Benchmark for PrBi2O4Br (P4/mmm)

Lattice constant a
- calculated, DFT (PBEsol): 3.934 Å
- expt.: 3.938 Å (diffraction)

Volume
- calculated, MACE-MPA-0 (machine-learned potential): 18.73 Å³/atom
- calculated, DFT (r2SCAN): 18.37 Å³/atom
- calculated, DFT (PBEsol): 17.44 Å³/atom
- calculated, hybrid DFT (HSE06): 18.3 Å³/atom
- calculated, r²SCAN+rVV10: 18.01 Å³/atom
- expt.: 17.89 Å³/atom (diffraction)

Lattice constant c
- calculated, DFT (PBEsol): 8.996 Å
- expt.: 9.231 Å (diffraction)